DFT results

| compound | symmetry | system | expt. | functional | remark | formation energy [eV/atom] |
|---|---|---|---|---|---|---|
| ordered Mg₀.₅Cd₀.₅ZnSiO₄ | C2 | - | - | PBEsol | - | -2.20 |
| ZrSiC₂ | P6₃mc | - | - | MACE-MPA-0 (machine-learned potential) | - | 0.05 |
| SnPbGe₂F₈ | P1 | - | - | rVV10 | - | -2.35 |
| ordered Zn₀.₈Cd₀.₂S₀.₈Se₀.₂ | Cm | - | - | LDA | doubtful: it includes the strain energy of another functional's geometry | -0.78 |
| gallium telluride | I4/mcm | - | GaTe (C2/m): formation enthalpy = -78.8 kJ/mol (298 K, calorimetry) | PBE | - | -0.24 |
| TiAu₄ | I4/m | - | - | PBEsol | - | -0.33 |
| Zr₆CoInSb | P6̄2m | - | - | MACE-MPA-0 (machine-learned potential) | - | -0.43 |
| ordered GeSe₀.₅Te₀.₅ | P2₁/m | - | - | SevenNet-l3i5 (machine-learned potential) | doubtful: it includes the strain energy of another functional's geometry | -0.13 |
| ordered In₀.₅Ga₀.₅Se₀.₅Te₀.₅ | Cm | - | - | optB86b-vdW | doubtful: it includes the strain energy of another functional's geometry | -0.37 |
| CeTe3 | Cmcm | - | - | rev-vdW-DF2 | - | -0.98 |
| LiSi₂N₃ | Cmc2₁ | - | - | optB88-vdW | - | -1.41 |
| AgTlSe | Pnma | - | formation enthalpy = -74.3 kJ/mol (298 K, EMF) | LDA | doubtful: it includes the strain energy of another functional's geometry | -0.15 |
| α-germanium selenide | - | sheet, 1L | - | LDA | doubtful: it includes the strain energy of another functional's geometry | -0.12 |
| Ni3Sn4 | C2/m | - | formation enthalpy = -168 kJ/mol, or -0.2487 eV/atom (solution calorimetry in liquid tin) | PW91 | doubtful: it includes the strain energy of another functional's geometry | -0.22 |
| Cd3SeTe2 | Imm2 | - | - | PBEsol | - | -0.42 |
| Li₂PNbS₆ | R3 | - | - | PBE | - | -0.66 |
| ordered Hf₀.₅Zr₀.₅S₁.₅Te₀.₅ | Cm | - | - | PBE+D3(BJ) | - | -1.45 |
| LiAg₃Mg₂C₄O₁₂ | P1 | - | - | r2SCAN+rVV10 | doubtful: it includes the strain energy of another functional's geometry | -1.65 |
| Cs₂LiSbI₆ | Amm2 | - | - | PBEsol | doubtful: it includes the strain energy of another functional's geometry | -1.16 |
| TaSnS₂Se₂ | Pm | sheet, 1L | - | PET-MAD-S 1.6 (machine-learned potential) | doubtful: it includes the strain energy of another functional's geometry | -0.72 |
| CaMg₄Y | P6̄m2 | - | - | PBEsol | - | -0.09 |
| ordered BeSi₀.₅Ge₀.₅As₂ | I4̄ | - | - | PBE | - | -0.19 |
| PdAu₄ | C2/m | - | - | LDA | doubtful: it includes the strain energy of another functional's geometry | -0.05 |
| TaRhTe2S2 | - | sheet | - | PET-MAD-S 1.6 (machine-learned potential) | - | -0.75 |